Computed values

MACE-MPA-0 (machine-learned potential) run on AgCo [P4mm] finished: formation energy = 0.31 eV atom⁻¹
DFT-r2SCAN run on GeBi₂Sb₂Te₇ [P3m1] finished: computed minimum vertical band gap = 0.394 eV
PET-MAD-S 1.6 (machine-learned potential) run on SnHg₂Se₂Te [Imm2] finished: lowest ω_opt(Γ) (< 0 if imaginary) = 23.53 1/cm
MACE-MPA-0 (machine-learned potential) run on AlGa₂InS₆ [R3] (remark: without LO-TO splitting) finished: highest phonon wavenumber at q = 0 (without LO–TO splitting) = 333 1/cm
DFT (LDA) run on Sr₂SI₂ [Ibam] (remark: doubtful: it relaxed to a cell whose proportions differ from the given one's by over 8%) finished: formation energy = -2.27 eV atom⁻¹
DFT-r2SCAN run on Li₂O [Pn3̄m] finished: lowest ω_opt(Γ) (< 0 if imaginary) = -94.13 1/cm
DFT-PBEsol run on CoRu [Pm3̄m] finished: magnetization M = 0.76 μB/atom
PBE+D3(BJ) run on TiSnS2Se2 [P3m1], -2% biaxial strain in the (0001) plane finished: unit-cell parameter a = 3.534 Å, lattice parameter c = 11.89 Å, calculated density = 5.018 g/cm3, mean nearest-neighbor separation = 2.530 Å, shortest S–X distance (X in the first shell) = 2.422 Å, longest S bond length in the first coordination shell = 2.550 Å
r2SCAN+D3(BJ) run on tetragonal MgF₂, (001) biaxial strain, ε = -2.4% finished: volume = 10.4 Å3/atom [lab value: unstrained MgF2 (P42/mnm): volume = 10.88 Å³/atom (diffraction)]
DFT-PBE run on TiTaSi₂ [Cmmm] finished: computed bandgap = 0.00 eV
PET-OMat-S (machine-learned potential) run on WBa₂O₅ [Pnma] finished: volume = 16.1 Å3/atom
DFT-PBE run on PbSb2O6-type SrSb₂O₆ [P3̄1m] finished: unit-cell parameter a = 5.353 Å, lattice parameter c = 5.464 Å, calculated density = 5.230 g/cm3, mean nearest-neighbor separation = 2.084 Å, shortest Sb–X distance (X in the first shell) = 2.022 Å, longest Sb bond length in the first coordination shell = 2.022 Å [lab value: a = 5.272, c = 5.366 Å]
MACE-MPA-0+D3(BJ) (machine-learned potential) run on AlGaIn₂O₆ [R3] finished: volume = 10.8 Å3/atom
MACE-MPA-0 (machine-learned potential) run on ordered PbS₀.₅Se₀.₅ [Pmmn] finished: volume = 28.8 Å3/atom
DFT-PBE run on AsNbO₄ [P4̄m2] finished: formation energy = -1.68 eV atom⁻¹
WC run on ordered Sn₀.₅Ge₀.₅Se [R3m] finished: computed minimum vertical band gap = 0.313 eV
rev-vdW-DF2 run on BiCuSeCl₂ [Cmcm], +2.4% (001) biaxial strain, out-of-plane dimension fixed (remark: doubtful) finished: mean biaxial stress (tension positive) = 1.695 GPa
AM05 run on Ta₂LiNaO₆ [R3] finished: effective mass of electrons = 2.41 m_0
SevenNet-l3i5 (machine-learned potential) run on EuTiO3 [Pm-3m], +1% biaxial strain in the (001) plane finished: volume = 12.4 Å3/atom [lab value: unstrained EuTiO3 (Pm-3m): volume = 11.91 Å³/atom (diffraction)]
DFT-PBE run on ordered Ge₀.₂₅Si₀.₇₅ [C2] finished: formation energy = 0.17 eV atom⁻¹
B3LYP run on NbBiLi₂O₆ [Amm2], uniaxially strained by -1.5% along [010] finished: computed minimum vertical band gap = 2.132 eV
DFT-PBEsol run on SrZrO3 [Imma] finished: effective mass of electrons = 0.54 m_0
DFT-PBE run on Ni3Au5 [P4mm] finished: volume = 15.3 Å3/atom
DFT-PBEsol run on Rb2SrSnIBr5 [Pmmm], at 1 GPa finished: unit-cell parameter a = 5.714 Å, cell length b = 6.007 Å, lattice parameter c = 11.47 Å, calculated density = 3.811 g/cm3, mean nearest-neighbor separation = 3.090 Å, shortest Rb–X distance (X in the first shell) = 3.930 Å
r2SCAN+D3(BJ) run on HfNbS₄ [P3̄m1] finished: calculated density = 5.338 g/cm3, mean nearest-neighbor separation = 2.503 Å, unit-cell parameter a = 3.501 Å, lattice parameter c = 11.71 Å, mean Hf-site bond distance (CN = 6) = 2.509 Å
PET-MAD-S 1.6 (machine-learned potential) run on Ge₃N₄ [I4̄3d] finished: G_VRH = 110.3 GPa, Young's modulus E in the Hill approximation = 280.6 GPa, single-crystal elastic constant C11 = 288.4 GPa, single-crystal elastic constant C12 = 164.2 GPa, single-crystal elastic constant C44 = 161.9 GPa, Voigt-Reuss-Hill Poisson ratio ν_VRH = 0.273 [lab value: Ge3N4 (Fd-3m): shear modulus = 188 GPa (laser ultrasonics)]
DFT-PBEsol run on Nb₂TiN₃ [P3̄m1], lattice parameters set to HfNb₂N₃ values finished: mean nearest-neighbor separation = 2.198 Å, mean Ti-site bond distance (CN = 6) = 2.167 Å
DFT-r2SCAN run on cubic SnMg₂ finished: volume = 25.6 Å3/atom [lab value: volume = 25.80 Å³/atom (diffraction)]
DFT (LDA) run on TaCo₆GeSi [P6̄] (remark: doubtful: it includes the strain energy of another functional's geometry) finished: formation energy = -0.21 eV atom⁻¹
GFN1-xTB (tight binding) run on PbSi₅C₆ [P3m1] finished: effective mass of electrons = 0.73 m_0
PBE+U run on InCu₂ScO₄ [C2/m], +3.6% (100) biaxial strain, out-of-plane dimension fixed finished: strain energy Es = 25.32 meV atom⁻¹, mean biaxial stress (tension positive) = 7.540 GPa
DFT-PBEsol run on Cd₆Se₅Te [R3], [0001] axis strained by +3%, remaining dimensions unchanged finished: mean nearest-neighbor separation = 2.674 Å, shortest Te–X distance (X in the first shell) = 2.804 Å, longest Te bond length in the first coordination shell = 2.821 Å